Ca<sub>5</sub>MgN<sub>8</sub>O<sub>2</sub>Zn<sub>8</sub> (R-3m) was studied in r²SCAN, where its average volume per atom equals 12.2 Å³/atom.
K<sub>2</sub>S<sub>3</sub>Sn<sub>2</sub> (I2<sub>1</sub>3) was studied in r2SCAN+rVV10, where its average volume per atom equals 31.2 Å³/atom.
Ba<sub>3</sub>LaO<sub>6</sub>Ru (R-3c) was studied in r²SCAN, where its average volume per atom equals 16.9 Å³/atom.
Within r²SCAN, Cd<sub>2</sub>La (P6/mmm) is found to have an average volume per atom of 26.8 Å³/atom.
Within r²SCAN, Cl<sub>8</sub>K<sub>6</sub>Mg (Fm-3m) is found to have an average volume per atom of 31.6 Å³/atom.
Cl<sub>2</sub>Cu (Pnma) was studied in r2SCAN+rVV10, where its average volume per atom equals 21.0 Å³/atom. Measurements on Cl2Cu (C2/m) find a volume of 21.92 Å³/atom (diffraction).
TiV2O6 (Pnnm) was studied in r2SCAN+U, where its average volume per atom equals 10.1 Å³/atom.
MgSb<sub>2</sub>Zr<sub>5</sub> (P-4m2) was studied in r2SCAN+rVV10, where its average volume per atom equals 21.9 Å³/atom.